Calculated properties

At the DFT-PBEsol level, Y2Au2SO3 [Pm] shows an electron effective mass of 0.74 m₀. According to DFT-HSE06, ordered Cs$_{1.5}$K$_{0.5}$AgSb [#6] has a theoretical band-gap energy of 1.64 eV. At the PET-OMAD-S (machine-learned potential) level, stannite Cu$_{2}$CdSiTe$_{4}$ ((001)-plane biaxial strain: +0.5%) (remark: without LO-TO splitting) shows a highest-frequency Γ mode without LO–TO splitting of 344 1/cm. At the DFT-r2SCAN level, ordered Cs$_{1.5}$K$_{0.5}$LiP [#6] (under +3.38% shear between [001] and [010]) (remark: without LO-TO splitting) shows a highest-frequency Γ mode without LO–TO splitting of 515 1/cm. According to SevenNet-0 (machine-learned potential), Ca$_{2}$MgS$_{3}$ [#164] has a ΔE$_{f}$ of -1.88 eV per atom. At the DFT-r2SCAN level, Si$_{3}$Ge$_{2}$Sn [#119] shows a cell volume per atom of 23.1 Å³/atom. At the DFT-r2SCAN level, SnGeSi [C2/m] (-2.4% biaxial strain in the (100) plane, other dimensions held) shows a lowest zone-centre optic mode frequency (negative when imaginary) of 56.49 1/cm. At the PET-OMat-S (machine-learned potential) level, alpha-stannous sulfide [#62] (under uniaxial strain of -2% in the [001] direction) shows a directionally averaged lattice thermal conductivity κ$_{L}$ at 300 K of 1.536 W m-1 K-1 and an isotropic average of the lattice thermal conductivity tensor at 300 K in the absence of isotopic disorder of 1.551 W m-1 K-1. As measured, unstrained SnS (Pnma) has a thermal conductivity of 1.23 W/(m K) (polycrystal, 295 K, less the electrons' part, laser flash). According to PET-OMat-S (machine-learned potential), Zn$_{2}$CuAl [#65] has a ΔE$_{f}$ of -0.03 eV per atom. According to DFT-PBEsol, BeRu$_{3}$Ti$_{4}$ [#229] has a near-Fermi-level density of states (DOS, window half-width ≈ 0.4 eV) of 0.384 states/eV per atom, a Voigt–Reuss–Hill shear modulus of 106.5 GPa, a modulus of elasticity (Hill average) of 272.8 GPa, a highest phonon frequency at q = 0 for the cell used in the calculation of 452.8 1/cm, a formation energy referenced to the Pm$\bar{3}$m phases of BeTi and RuTi of 25.62 meV atom⁻¹ and a Poisson's ratio from the Hill-averaged bulk and shear moduli of 0.281. According to DFT-r2SCAN, MnFeZn$_{4}$ [#123] (under uniaxial strain of -0.8% in the [100] direction) has a cell volume per atom of 13.6 Å³/atom. At the DFT-PBEsol level, Na2Bi2O2SSe [P4mm] (remark: without LO-TO splitting) shows a highest-frequency Γ mode without LO–TO splitting of 435 1/cm.